| Compound | Symmetry | System | Functional | Remark | Result | experiment |
|---|---|---|---|---|---|---|
| RuSb | Pnma, orthorhombic | (010) facet, 9.5 Å film | OFR2 | - | electronic DOS in a window of about ±0.4 eV centered on the Fermi energy 1.001 states/eV per atom | - |
| Ge3Zr2TiO9 | P3 | Ga substituting for Ge (site 2 of 3), 1 in 9 | PBEsol | - | substitution energy E_sub 0.73 eV | - |
| CsKPdH4 | I-4m2, tetragonal | - | r²SCAN | - | CBM effective mass 0.92 m₀ | - |
| Ru2Al3 | I4/mmm, tetragonal | Mo at the Al position (next to 6 Al and 8 Ru), 1 in 15 | HSE06 | doubtful: it includes the strain energy of another functional's geometry | substitution energy E_sub 1.18 eV | - |
| strontium selenite | P2_1/m, monoclinic | (100) facet, 16.9 Å film | r²SCAN | - | CBM depth below vacuum 1.05 eV | - |
| Cs3IrF6 | C2/m, monoclinic | (010) facet, 6.4 Å film | PBEsol | - | VBM depth below vacuum 3.10 eV | - |
| YIn6GaN8 | P-42m, tetragonal | Pb at the In position (site 3 of 3), 1 in 12 | optB88-vdW | - | calculated largest spacing between adjacent energy levels near the Fermi level 0.324 eV; calculated occupied-unoccupied gap 0.000 eV | - |
| Cs2K2CdP2 | R-3m, rhombohedral | neutral K-on-Cs antisite, 49-atom cell | HSE06 | - | calculated largest spacing between adjacent energy levels near the Fermi level 1.307 eV; calculated occupied-unoccupied gap 1.307 eV | - |
| ScSeCl | - | two-dimensional (2D) nanosheet | MS-PBEl | - | calculated largest spacing between adjacent energy levels near the Fermi level 1.864 eV; calculated occupied-unoccupied gap 1.864 eV | - |
| MgRh3In2 | P4/mmm | (110) surface, 6.7 Å film | TM | - | work function 4.52 eV | - |
| chalcopyrite zinc silicon arsenide | - | - | HSE06 | - | calculated largest spacing between adjacent energy levels near the Fermi level 1.790 eV; calculated occupied-unoccupied gap 1.790 eV | band gap 1.7 eV (chalcopyrite, 300 K, direct) |
| MoRu6Al5 | Immm, orthorhombic | - | PBEsol | doubtful: it relaxed to a cell whose proportions differ from the given one's by over 8% | electronic DOS in a window of about ±0.4 eV centered on the Fermi energy 0.542 states/eV per atom | - |
| LiCdInTe2Se | P1, triclinic | - | HSE06 | - | average volume per atom 31.5 Å³ per atom | - |
| CaMgGa3 | I-4m2, tetragonal | (100) facet, 6.3 Å film | AM05 | doubtful: the cells may differ in a second way, such as a distortion that only some of them made, so their differences needn't come from the stated change | work function 3.43 eV | - |
| TiNi2Ga | P4/mmm | - | optPBE-vdW | doubtful: it includes the strain energy of another functional's geometry | formation energy -0.41 eV atom⁻¹ | TiNi2Ga (Fm-3m): formation enthalpy -170 kJ/mol (298 K, direct reaction calorimetry) |
| TaSn2 | P6222 | (11-20) surface, 6.2 Å film | r²SCAN | - | mean NN distance 2.821 angstrom; film thickness measured between the outermost atomic centers 5.466 angstrom; minimum atomic pair distance r_min 2.714 angstrom | - |
| FeCo3Ni3 | P6_3/m, hexagonal | - | PBEsol | - | net magnetic moment μ 1.33 μB/atom | - |
| Pt2AuAg8 | C2/m, monoclinic | (100) facet, 7.0 Å film | PBEsol | - | E_surf 1.74 J/m² | - |
| Ti2Pt3S5Se5 | P3m1 | - | GFN1-xTB (tight binding) | - | electronic DOS in a window of about ±0.4 eV centered on the Fermi energy 0.841 states/eV per atom | - |
| In2GaP2As | Cm, monoclinic | Pb at the In position (next to 1 As and 3 P), 1 in 12 | r2SCAN+rVV10 | doubtful: it includes the strain energy of another functional's geometry | substitution energy E_sub 1.73 eV | - |
| SrCaY4O8 | F-43m, cubic | - | PBEsol | - | average volume per atom 15.9 Å³ per atom | - |
| Cu4ZnHgGe2Se6Te2 | Amm2, orthorhombic | - | BEEF-vdW | doubtful: it includes the strain energy of another functional's geometry | formation energy referenced to the Amm2 phases of Cu2HgGeSe3Te and Cu2ZnGeSe3Te 10.46 meV per atom | - |
| LaFeSi3 | I4mm, tetragonal | neutral Fe self-interstitial, 25-atom cell, from the pure elements | HSE06 | doubtful: it includes the strain energy of another functional's geometry | defect formation energy 1.52 eV | - |
| RbNaTlBi | - | (11-20) film, about 11 Å thick (on the ordered crystal's own axes), with In for the outermost Na | PBEsol | - | VBM depth below vacuum 3.49 eV | - |